| Formula | Symmetry | Case | Functional | Remark | Result | measured |
|---|---|---|---|---|---|---|
| Ni$_2$VPO$_7$ | Cm, monoclinic | 120-degree spiral spin configuration | DFT (PBEsol) | - | mean distance to the nearest neighbour 1.683 Å | - |
| RhCo3 | P-6m2 | +0.5% uniaxial strain along [0001] | DFT (PBEsol) | - | lattice constant a 2.550 Å; lattice constant c 8.112 Å; density 10.16 g/cm³; mean distance to the nearest neighbour 2.464 Å; shortest distance from Rh to its first shell of neighbours 2.550 Å; longest distance from Rh to its first shell of neighbours 2.578 Å | - |
| Al$_3$In$_3$P$_2$N$_3$Sb | Pmm2, orthorhombic | - | DFT (LDA) | doubtful: it includes the strain energy of another functional's geometry | formation energy -0.31 eV per atom | - |
| Mg$_4$IrPtAl$_2$ | P-6m2, hexagonal | - | PET-OMAD-S (machine-learned potential) | - | lowest optical phonon at the zone centre (negative if imaginary) 72.15 cm⁻¹ | - |
| CuZrF$_6$ | I4/m, tetragonal | - | rev-vdW-DF2 | - | net magnetic moment 0.12 μB per atom | - |
| C8H9NTe | P-1 | - | GW (G0W0@r2SCAN) | - | calculated smallest direct gap 3.699 eV | - |
| TaCo$_5$Zn$_4$ | P4/mmm, tetragonal | - | vdW-DF-cx | - | net magnetic moment 0.25 μB per atom | - |
| WN | Pnma, orthorhombic | - | PET-OMAD-S (machine-learned potential) | - | bulk modulus 345 GPa | WN (P-6m2): bulk modulus 383 GPa |
| PdNi$_3$Ge$_2$ | P4mm, tetragonal | - | DFT (r2SCAN) | - | density of states within about 0.2 eV of the Fermi level 0.193 states/eV per atom | - |
| Co | P4132 | -3% biaxial strain in the (110) plane | DFT (r2SCAN) | - | net magnetic moment 1.79 μB per atom | unstrained Co (P63/mmc): saturation moment per atom 1.72 μB (bulk) |
| CuH$_2$OCl | Pmma, orthorhombic | - | DFT (r2SCAN) | - | volume 11.3 Å³ per atom | - |
| Mg5Ag3 | Cmmm | - | PET-MAD-S 1.6 (machine-learned potential) | - | formation energy -0.15 eV per atom | - |
| InAlB$_2$P$_4$ | P3m1, trigonal | - | DFT (r2SCAN) | - | lattice constant a 3.578 Å; lattice constant c 12.27 Å; density 3.507 g/cm³; mean distance to the nearest neighbour 2.127 Å; shortest distance from B to its first shell of neighbours 1.956 Å; longest distance from B to its first shell of neighbours 2.161 Å | - |
| KAuTeSe$_2$ | C2/c, monoclinic | - | DFT (r2SCAN) | - | volume 31.1 Å³ per atom | - |
| Rh$_8$Co | I4/mmm, tetragonal | - | DFT (PBEsol) | doubtful: the run may have ended in a false, metastable or unconverged electronic or spin state | density of states within about 0.2 eV of the Fermi level 1.397 states/eV per atom | - |
| Cd$_4$Zn$_4$Se$_7$Te | Pmm2, orthorhombic | under +4.5% shear between [001] and [100] | mBJ | - | calculated band gap 1.90 eV | - |
| Mn$_3$FeAl$_4$ | P4/mmm, tetragonal | - | DFT (r2SCAN) | - | density of states within about 0.2 eV of the Fermi level 0.581 states/eV per atom; spin polarisation near the Fermi level -41.93 %; largest spin moment on one atom 2.595 μB | - |
| MnPtZn$_2$ | P4/mmm, tetragonal | at a pressure of 2.5 GPa | CHGNet 0.3.0 (machine-learned potential) | - | volume 14.2 Å³ per atom | - |
| SnGe$_3$O$_6$ | R3, rhombohedral | - | optPBE-vdW | - | hole mass (harmonic mean over directions) 1.219 m_e | - |
| Ru$_5$Mo$_3$ | P4/mmm, tetragonal | - | hybrid DFT (HSE06) | - | volume 14.5 Å³ per atom | - |
| kesterite Ag$_2$ZnSiS$_4$ | - | (001)-plane biaxial strain: -4.5% | SevenNet-l3i5 (machine-learned potential) | - | volume 20.8 Å³ per atom | - |
| IrMn | P4/mmm, tetragonal | - | r2SCAN+SOC | - | net magnetic moment 0.00 μB per atom | - |
| wurtz-kesterite Ag$_2$FeSiS$_4$ | - | parallel spins | DFT (PBEsol) | - | density of states within about 0.4 eV of the Fermi level 0.333 states/eV per atom; spin polarisation near the Fermi level -90.14 %; largest spin moment on one atom 3.129 μB | - |
| LaYP$_2$ | R-3m, rhombohedral | - | r2SCAN+rVV10 | - | density of states within about 0.2 eV of the Fermi level 0.059 states/eV per atom | - |
| HfRuBr$_6$ | P-31m, trigonal | - | DFT (LDA) | doubtful | hole mass (harmonic mean over directions) 5.927 m_e | - |
| Ti3Mo4 | I4/mmm | at 5 GPa | DFT (PBEsol) | - | density of states within about 0.2 eV of the Fermi level 1.050 states/eV per atom | - |
| PtAgCuAl | Pmmm, orthorhombic | - | MACE-MPA-0 (machine-learned potential) | - | formation energy -0.38 eV per atom | - |
| ordered In0.2Ga0.2Al0.6Sb | R3m | -3% biaxial strain parallel to (0001) | DFT (PBEsol) | doubtful: the gap is so narrow that the bands may be inverted | hole mass (harmonic mean over directions) 0.129 m_e | - |
| KHSe | P21/m | - | WC | - | calculated smallest direct gap 2.559 eV | - |
| Hf$_2$LuCo$_9$ | R-3m, rhombohedral | - | PET-OMat-S (machine-learned potential) | without LO-TO splitting | highest zone-center phonon frequency 317 cm⁻¹ | - |
| Al$_2$B$_2$P$_3$N | P3m1, trigonal | - | PET-OMAD-S (machine-learned potential) | - | formation energy -0.50 eV per atom | - |
| Sc$_2$HfPd | P4/mmm, tetragonal | - | MS2 | - | formation energy -0.38 eV per atom | - |